First-principles data

compound, symmetry, system, lab value, theory, remark, result
InGaAlAs3, Imm2, -1.5% uniaxial strain along [010], -, DFT-PBE, -, a-axis lattice constant 4.162 Å; lattice parameter b 4.104 Å; unit-cell parameter c 17.80 Å; mass per unit volume 4.766 g cm⁻³; mean nearest-neighbor separation 2.519 Å; minimum first-shell coordination distance d_min of In 2.629 Å
LuTaO₄ (lutetium tantalate), Cmmm, -, -, DFT-PBEsol, doubtful, a-axis lattice constant 6.795 Å; lattice parameter b 6.981 Å; mean distance between the lutetium site and the 6 closest atoms 2.172 Å
Lu₂InGaO₆, P6̄m2, -, -, DFT-PBE, -, a-axis lattice constant 3.551 Å; unit-cell parameter c 11.98 Å; mass per unit volume 8.000 g cm⁻³; mean nearest-neighbor separation 2.070 Å
B3 beryllium selenide, -, -, "a = 5.11 Å (zincblende), density 4.315 g/cm³ (sphalerite)", DFT-PBEsol, -, a-axis lattice constant 5.135 Å; mass per unit volume 4.317 g cm⁻³; mean nearest-neighbor separation 2.223 Å; minimum first-shell coordination distance d_min of Be 2.223 Å; longest Be bond length in the first coordination shell 2.223 Å
Sr₂TiNbO₆, P4/mmm, biaxially strained by +1% in the (001) plane, -, DFT-PBEsol, -, a-axis lattice constant 4.003 Å; unit-cell parameter c 7.877 Å; mass per unit volume 5.421 g cm⁻³; mean nearest-neighbor separation 2.130 Å; minimum first-shell coordination distance d_min of O 1.956 Å; longest O bond length in the first coordination shell 2.001 Å
InS (indium monosulfide), P6₃/mmc, relaxed from P63/mmc, InS (Pnnm): density 5.18 g/cm³, PBE+D3(BJ), -, a-axis lattice constant 3.885 Å; unit-cell parameter c 16.15 Å; mass per unit volume 4.622 g cm⁻³; mean nearest-neighbor separation 2.535 Å; minimum In–neighbor distance d_min 2.535 Å
Ni2In-type barium hydride, -, -, "BaH2 (orthorhombic, Pnma): density 4.16 g/cm³ (298 K)", DFT-r2SCAN, -, a-axis lattice constant 4.435 Å; unit-cell parameter c 5.984 Å; mass per unit volume 4.539 g cm⁻³; mean nearest-neighbor separation 2.696 Å; minimum Ba–neighbor distance d_min 2.561 Å
1T-hafnium diselenide, -, biaxially strained by +1.5% in the (0001) plane, "unstrained HfSe2 (CdI2 type, P-3m1): a = 3.748 Å; unstrained HfSe2 (P-3m1): density 7.46 g/cm³", PBE+D3(BJ), -, a-axis lattice constant 3.771 Å; unit-cell parameter c 6.030 Å; mass per unit volume 7.521 g cm⁻³; mean nearest-neighbor separation 2.681 Å; minimum first-shell coordination distance d_min of Se 2.681 Å; longest Se bond length in the first coordination shell 2.681 Å
W₂MoSi₆, C222, -, -, DFT-PBEsol, -, a-axis lattice constant 4.573 Å; lattice parameter b 7.930 Å; unit-cell parameter c 6.590 Å; mass per unit volume 8.784 g cm⁻³; mean nearest-neighbor separation 2.555 Å; minimum first-shell coordination distance d_min of W 2.570 Å
baddeleyite-type TaNO, -, under uniaxial strain of +0.75% in the [100] direction, "TaNO (baddeleyite (monoclinic), P21/c): a = 4.967, b = 5.035, c = 5.183 Å (300 K, powder XRD, on the paper's own axes)", DFT (LDA), -, a-axis lattice constant 4.965 Å; lattice parameter b 4.993 Å; unit-cell parameter c 5.146 Å; mass per unit volume 11.16 g cm⁻³; mean nearest-neighbor separation 2.016 Å; minimum first-shell coordination distance d_min of O 2.004 Å
InAlS₃, P6₃/mmc, -, -, DFT-PBE, -, a-axis lattice constant 3.982 Å; unit-cell parameter c 15.38 Å; mass per unit volume 3.741 g cm⁻³; mean nearest-neighbor separation 2.443 Å
MoAs, I41md, -1% biaxial strain in the (001) plane, -, DFT-PBEsol, -, a-axis lattice constant 3.293 Å; unit-cell parameter c 11.63 Å; mass per unit volume 8.996 g cm⁻³; mean nearest-neighbor separation 2.523 Å; minimum first-shell coordination distance d_min of Mo 2.523 Å; longest Mo bond length in the first coordination shell 2.542 Å